TlMoTe (space group P63/mmc) by r2SCAN+rVV10 -> magnetic moment 0.0 μB/atom
BaNi2Sn2 (space group I4/mmm) by r2SCAN meta-GGA -> magnetic moment 0.0 μB/atom
CsCuBr2 (space group Cmcm) by r2SCAN meta-GGA -> magnetic moment 0.0 μB/atom
Gd(OH)3 (space group P21) by r2SCAN+rVV10 -> magnetic moment 0.0 μB/atom [lab value: Gd(OH)3 (P63/m): saturation moment per atom = 0.9986 μB (powder, in a saturating field, 2 K, SQUID magnetisation)]
lanthanum sulfoiodide (space group R-3m) by r2SCAN+rVV10 -> magnetic moment 0.0 μB/atom
nevskite (bismuth monoselenide) (space group P-3m1) by DFT (PBE) -> magnetic moment 0.0 μB/atom
Rb3Ru2O8 (space group R-3m) by r2SCAN meta-GGA (remark: the magnetic order is undecided) -> magnetic moment 0.2 μB/atom
SmIrAl4Si2 (space group P4/mmm) by DFT (PBE) (remark: 4f moments left out) -> magnetic moment 0.0 μB/atom
Na4Co3O8 (space group P1) by r2SCAN+U (remark: the magnetic order is undecided) -> magnetic moment 0.2 μB/atom
Be2(SO4)F2 (space group C2) by DFT (PBE) -> magnetic moment 0.0 μB/atom
LiMg2NTe (space group P4/mmm) by DFT (PBE) -> magnetic moment 0.0 μB/atom
NbO-type molybdenum mononitride by DFT (PBE) -> magnetic moment 0.0 μB/atom
CaLa2SnO6 (space group P21/c) by DFT (PBE) -> magnetic moment 0.0 μB/atom
barium beryllium fluoride (space group F-43m) by r2SCAN+rVV10 -> magnetic moment 0.0 μB/atom
La2Ag2O5 (space group Pbam) by r2SCAN meta-GGA -> magnetic moment 0.0 μB/atom
InAlTe3 (space group C2/m) by vdW-DF3-opt2 -> magnetic moment 0.0 μB/atom
SrHgSiS4 (space group Ama2) by r2SCAN+rVV10 -> magnetic moment 0.0 μB/atom
CsAlTiO4 (space group Imm2) by r2SCAN meta-GGA -> magnetic moment 0.0 μB/atom
ordered K0.5Na0.5AgCO3 (space group P1) by r2SCAN meta-GGA -> magnetic moment 0.0 μB/atom
HBO (space group R32) by r2SCAN meta-GGA -> magnetic moment 0.0 μB/atom
FeOCl·2H2O (space group P21) by DFT (PBE) -> magnetic moment 0.0 μB/atom
Th3Mn2Co2Si4 (space group I4mm) by r2SCAN meta-GGA -> magnetic moment 0.2 μB/atom
FeCoRhGa (space group F-43m) by r2SCAN meta-GGA -> magnetic moment 1.2 μB/atom
Rb6V11O28 (space group P1) by r2SCAN+U (remark: the magnetic order is undecided) -> magnetic moment 0.1 μB/atom